First-principles data

[HSE06] CuPt-ordered Ga2PAs (R3m), +0.8% uniaxial strain along [0001]: theoretical band gap = 1.57 eV [experiment: unstrained Ga2PAs (alloy, F-43m): band gap 2.0 eV (300 K)]
[PBE0@PBE] WMo2S6 (#156): theoretical band gap = 2.10 eV
[HSE06] ordered Si0.5Ge0.5 (#8) (remark: doubtful: the step to a band edge, which was taken from another method's bands, may not hold here): theoretical band gap = 0.87 eV [experiment: Si0.5Ge0.5 (alloy, amorphous): optical gap 1.45 eV (film, hydrogenated a-Si,Ge:H, about 50 at.% Ge, glow discharge, Tauc plot)]
[HSE06@PBE] perovskite caesium cadmium fluoride, +2% biaxial strain in (001), no Poisson relaxation: theoretical band gap = 5.13 eV
[r2SCAN] BaInP (#109), external pressure of 4.5 GPa: theoretical band gap = 0.00 eV
[GLLB-SC] Mg2Cd4S3Se3 (P3m1), at 4 GPa: theoretical band gap = 2.33 eV
[PBEsol] AuFeOTe (#67): theoretical band gap = 0.00 eV
[HSE06] Pt3SSe5 (#156): theoretical band gap = 0.00 eV
[HSEsol] Ba2MgOsO6 (Fm-3m), at 3 GPa: theoretical band gap = 0.00 eV
[LDA] ordered Sn0.25Ge0.25Si0.5O2 (#6): theoretical band gap = 2.28 eV
[PBEsol0] Y4InN5 (#166), in the unit cell of Sc4InN5: theoretical band gap = 1.92 eV
[GLLB-SC] CsCl-type caesium bromide: theoretical band gap = 8.32 eV [experiment: band gap 7.18 eV]